Simulation summary

Au9In3Bi2Sb (space group R3), at 4 GPa by DFT-r2SCAN => volume per atom 21.9 Å³/atom
AgGaS2 (space group P-4m2), on the lattice of AgGaSe2 by PET-OMat-S (machine-learned potential) => elastic stiffness coefficient c44 19.23 GPa, Poisson's ratio νH in the Hill approximation 0.202, polycrystalline P-wave velocity 3.629 km/s, speed of sound (shear waves, polycrystal) 2.217 km/s, elastic-constant Debye temperature TD 246.7 K; vs experimental value: unstrained AgGaS2 (I-42d): Poisson's ratio = 0.37, Debye temperature = 255 K
RuCo6Ag3 (space group P3m1), +3.6% uniaxial strain along [1-100] by DFT-HSE06 (remark: doubtful) => E_strain 6.450 meV atom⁻¹, stress along the uniaxial loading direction (positive for tension) 4.286 GPa
MnRh2In (space group P4/mmm), -1% biaxial strain in the (001) plane by DFT-PBEsol => minimum optical phonon frequency ω_min at the Γ point (imaginary modes negative) 131.7 cm^-1
Hg7O3Cl2 (space group Pbcm), -1% biaxial strain in the (001) plane by DFT (LDA) (remark: doubtful: it relaxed to a cell whose proportions differ from the given one's by over 8%) => volume per atom 21.0 Å³/atom; vs experimental value: unstrained Hg7O3Cl2 (Pbcm): volume = 22.09 Å³/atom (diffraction)
Au2AgSn (space group P4/mmm) by DFT-HSE06 => elastic stiffness coefficient c13 91.66 GPa, elastic stiffness coefficient c33 113.5 GPa, elastic stiffness coefficient c44 34.59 GPa, Poisson's ratio νH in the Hill approximation 0.425
Ag2LiSbTe4 (space group I-42m) by DFT-HSE06 => formation energy per atom -0.29 eV per atom
Ga4As3F3 (space group Cm) by SevenNet-0 (machine-learned potential) => minimum optical phonon frequency ω_min at the Γ point (imaginary modes negative) 47.44 cm^-1
NaTmSe2 (space group R-3m) by DFT-PBEsol => D(E) averaged from about 0.2 eV below to about 0.2 eV above EF 2.280 states/eV per atom, average electron speed at the Fermi level 0.599 10⁵ m/s, spin polarization near the Fermi level -89.18 %, highest spin moment of any atom 1.581 μB
BaCrS2O8 (space group R-3) by DFT-HSE06 => net magnetic moment μ 0.33 μB per atom
MgScHf (space group I4mm) by DFT-PBEsol => bulk modulus 65 GPa
KOsAlH6 (space group P312) by DFT-PBEsol (remark: doubtful) => orientationally averaged effective hole mass (harmonic average) 4.422 mₑ
In3GaO (space group Pm-3m) by MACE-MPA-0 (machine-learned potential) => formation energy per atom -0.35 eV per atom
Nb3CrN3 (space group Immm) by WC => net magnetic moment μ 0.14 μB per atom
Ti6Ga2C (space group P4/mmm) by rSCAN (remark: doubtful: it includes the strain energy of another functional's geometry) => formation energy per atom -0.55 eV per atom
CrIrTe (space group Cmcm), at 4 GPa by PBEsol+DMFT => computed E_gap 0.00 eV